Simulation summary

Compound; Symmetry; Case; Theory; Calculated lowest direct bandgap [eV]; experimental value
alpha-SnSe; #62; structure from r2SCAN with the rVV10 vdW correction; QSGW; 1.71; smallest direct gap 1.2 eV (orthorhombic, 300 K)
orthorhombic LiGaS2; -; structure from r2SCAN relaxation; PBEsol-1/2; 4.24; band gap 4.15 eV (orthorhombic Pna21, single crystal, optical absorption)
Ba2 O8 V2 Zn1; #14; structure from r2SCAN relaxation; HISS; 5.91; -
sulvanite-type Cu3NbS4; -; structure from r2SCAN relaxation; CAM-B3LYP; 5.91; -
Na2 O7 Ti3; #11; structure from r2SCAN relaxation; HISS; 5.65; optical gap 3.7 eV (pristine, undoped, UV-vis diffuse reflectance)
Ga2 Ge1 Na2 S6; #43; -; B3LYP; 3.88; band gap 3.29 eV (orthorhombic)
tetragonal BaC2; I4/mmm; -; MS2; 2.55; -
Cs1 I1 O3; #160; structure from r2SCAN relaxation; HSE06 with spin-orbit coupling; 4.10; band gap 4.2 eV (powder)
CdMoTeO6; P-421m; -; HSE06, corrected for spin-orbit coupling; 4.63; band gap 3.59 eV (tetragonal)
defect chalcopyrite ZnGa2Se4; I-4; on the r2SCAN structure; mBJ; 2.60; band gap 2.2 eV (defect chalcopyrite, 298 K, approximate)
Cl7 Nb3 Se5; #11; structure from r2SCAN with the rVV10 vdW correction; TASK; 1.62; band gap 1.49 eV (monoclinic, 300 K)
FeSiO3; Pbca; -; HSEsol; 3.07; -
Cs1 O12 Se2 Ta3; #164; -; MS2; 2.89; -
S4 Ta1 Tl3; #217; -; SCAN; 2.89; band gap 2.7 eV (optical absorption edge)
monoclinic HfO2; #14; -; r²SCAN0; 6.94; smallest direct gap 5.61 eV (monoclinic, powder, 300 K, diffuse reflectance)
cubic BAs; F-43m; on the r2SCAN structure; DD-r²SCANH with spin-orbit coupling; 3.81; smallest direct gap 4.12 eV (zinc blende, 300 K, spectroscopic ellipsometry)